Computed values

Q: What does DD-r²SCANH give for a gold dopant on a vanadium site in scheelite-type yttrium orthovanadate (1 out of 4) (remark: doubtful)?
A: The theoretical max. energy gap near EF is 1.875 eV.
In the lab, undoped YVO4 (I41/amd) shows an optical gap of 4.0 eV (approximate absorption edge).

Task: estimate the r²SCANh result for ordered CdS0.5Se0.5 (space group #25).
Answer: theoretical max. energy gap near EF 1.738 eV and theoretical occupied-unoccupied gap 1.738 eV

Q: What does HSE give for an arsenic dopant on a silicon site in orthorhombic magnesium silicon nitride (space group #33) (1 out of 8)?
A: The theoretical max. energy gap near EF is 2.661 eV, the theoretical occupied-unoccupied gap is 1.489 eV, the net magnetic moment of the simulation cell (spin only) is 1 Bohr magnetons and the largest local spin magnetic moment μ_spin is 0.286 Bohr magnetons.
In the lab, undoped MgSiN2 (wurtzite-type superstructure, orthorhombic, Pna21) shows a band gap of 5.6 eV (powder, X-ray absorption and emission spectroscopy).

Q: What does WC give for Ga2Al2P3As (space group #35)?
A: The theoretical max. energy gap near EF is 1.209 eV and the theoretical occupied-unoccupied gap is 1.209 eV.

Q: What does DSH give for gadolinium vanadate (space group #141)?
A: The theoretical max. energy gap near EF is 5.766 eV, the theoretical occupied-unoccupied gap is 5.766 eV and the largest local spin magnetic moment μ_spin is 6.988 Bohr magnetons.

Q: What does GFN1-xTB (tight binding) give for a 2D sheet of ordered W0.4Mo0.6Se2?
A: The theoretical max. energy gap near EF is 1.547 eV and the theoretical occupied-unoccupied gap is 1.547 eV.

Task: estimate the DD-r²SCANH result for a boron dopant on a silicon site in melilite-type strontium zinc silicate (1 out of 8) (remark: doubtful).
Answer: theoretical max. energy gap near EF 4.846 eV

Task: estimate the HSE result for Pb substituting for Ga in GaAl4N5 (space group I4/m) (1 in 4).
Answer: theoretical max. energy gap near EF 2.120 eV, theoretical occupied-unoccupied gap 0.282 eV, net magnetic moment of the simulation cell (spin only) 1 Bohr magnetons and largest local spin magnetic moment μ_spin 0.232 Bohr magnetons

Q: What does HSE06+D3(BJ) give for Bi5SbSe2Te7 (space group #1)?
A: The theoretical max. energy gap near EF is 0.660 eV and the theoretical occupied-unoccupied gap is 0.660 eV.

Task: estimate the HISS result for MgCu2SiS2Se2 (space group C2).
Answer: theoretical max. energy gap near EF 3.046 eV and theoretical occupied-unoccupied gap 3.046 eV

Q: What does HSE give for a neutral missing phosphorus atom (next to 2 Ga and 2 In) in In2Ga3P4As (space group #8) (periodic cell with 30 atoms)?
A: The theoretical max. energy gap near EF is 1.009 eV and the theoretical occupied-unoccupied gap is 0.000 eV.

Task: estimate the DD-RSH-CAM result for NaAg2SbBr6 (space group #146).
Answer: theoretical max. energy gap near EF 4.299 eV and theoretical occupied-unoccupied gap 4.299 eV

Task: estimate the HSE result for Ba2ZrSnO6 (space group Fm-3m).
Answer: theoretical max. energy gap near EF 5.869 eV and theoretical occupied-unoccupied gap 5.869 eV
In experiments on BaZr0.5Sn0.5O3 (alloy, Pm-3m), the band gap is 4.2 eV (UV-vis diffuse reflectance at room temperature).

Task: estimate the HSE result for Ti2PtNiSi2 (space group #160).
Answer: theoretical max. energy gap near EF 1.288 eV and theoretical occupied-unoccupied gap 1.288 eV

Q: What does HISS give for Cu2GaAlTe4 (space group #121)?
A: The theoretical max. energy gap near EF is 1.438 eV and the theoretical occupied-unoccupied gap is 1.438 eV.
When Cu2GaAlTe4 (alloy, I-42d) is measured, the band gap is 1.42 eV (nanostructure).

Task: estimate the HSE result for BaCu3InS4 (space group #40).
Answer: theoretical max. energy gap near EF 2.011 eV and theoretical occupied-unoccupied gap 2.011 eV
Experiment gives it a band gap of 2.02 eV (UV-vis diffuse reflectance).